DFT results

Task: estimate the MACE-MPA-0 (machine-learned potential) result for Pt2Ta (Cmcm, #63) (-0.75% [100] uniaxial strain).
Answer: volume 16.4 Å³ per atom
Measurements on unstrained Pt2Ta (Cmcm) find a volume of 15.90 Å³/atom (diffraction).

Q: What does GGA-PBEsol give for Zn4CuAu2 (R-3m, #166)?
A: The volume is 15.5 Å³ per atom.

Q: What does GGA-PBEsol give for HfNa2Rb2Te4 (C222, #21)?
A: The volume is 41.0 Å³ per atom.

Q: What does MS-B86bl give for TiW (Fd-3m, #227)?
A: The volume is 16.0 Å³ per atom.

Task: estimate the GGA-PBEsol result for Ta6C5 (C2/m).
Answer: volume 11.8 Å³ per atom

Q: What does GGA-PBEsol give for BaInGeH (P3m1)?
A: The volume is 22.9 Å³ per atom.

Q: What does r2SCAN meta-GGA give for LiCa (Pm-3m, #221)?
A: The volume is 32.1 Å³ per atom.

Task: estimate the SevenNet-l3i5 (machine-learned potential) result for Al3Cu3Ir2 (P-62m, #189).
Answer: volume 14.4 Å³ per atom

Task: estimate the r2SCAN meta-GGA result for Be4KSb3 (P4/mmm, #123).
Answer: volume 21.9 Å³ per atom

Task: estimate the GGA-PBEsol result for Cu2AgI4 (P-42m, #111) ((001) biaxial strain, ε = +2.4%).
Answer: volume 31.1 Å³ per atom

Task: estimate the SOGGA result for SnPb2Mg2S5 (R3m, #160) (under an applied pressure of 3 GPa).
Answer: volume 20.9 Å³ per atom

Task: estimate the r2SCAN meta-GGA result for SrAs (Immm, #71).
Answer: volume 32.8 Å³ per atom